Formula, Symmetry, Case, Theory, Result, expt.
Al6BAs7, R3m, -, hybrid DFT (HSE06), calculated Eg (direct) 1.087 eV, -
Al6Se5S, P3m1, P = 0.5 GPa, r2SCAN+D3(BJ), calculated Eg (direct) 2.718 eV, -
SrBi2TiO6, R3, P = 12 GPa, TPSSh, calculated Eg (direct) 3.662 eV, -
Sr2SiPtO6, I4/m, constrained to the Sr2TiPtO6 lattice, DFT (r2SCAN), calculated Eg (direct) 0.340 eV, -
β-InSe, -, strained +1.2% in shear between [1-100] and [11-20], HSE06+D3, calculated Eg (direct) 1.270 eV; E_strain 0.334 meV per atom; shear stress 0.285 GPa, "InSe (P63/mmc): band gap 1.34 eV (as the energy of the lowest free exciton, at 17 K, by optical absorption, on a single crystal)"
HfGeO4, P-4m2, -, SCAN, calculated Eg (direct) 1.688 eV, -
InScS2, P2, -, hybrid DFT (HSE06), calculated Eg (direct) 0.312 eV, -
cotunnite (PbCl2), -, strained +2.25% in shear between [010] and [100], evGW@r2SCAN, calculated Eg (direct) 5.918 eV, "PbCl2 (Pnma): band gap 4.86 eV (probably a direct gap, at an unstated temperature, from optical spectra, on microcrystals embedded in NaCl)"
Be3Zn3S4Te2, P3m1, +1.5% biaxial (0001) strain at constant perpendicular cell length, hybrid DFT (HSE06), calculated Eg (direct) 2.301 eV; E_strain 4.586 meV per atom; average in-plane stress (tensile positive) 2.494 GPa, -
ZrSe3, P21/m, (001) plane strained biaxially by +2%, HSE06+D3(BJ), calculated Eg (direct) 1.565 eV, -
C6H6S6, P21/c, +0.8% [010] uniaxial strain, HSE06+D3, "calculated Eg (direct) 3.544 eV; direction-averaged hole mass mh (harmonic mean) 3.930 m0; E_strain 0.006 meV per atom; σ (uniaxial, tension positive) 0.130 GPa", -
CO2, R-3c, P = 2 GPa, r2SCAN+D3(BJ), calculated Eg (direct) 7.605 eV, -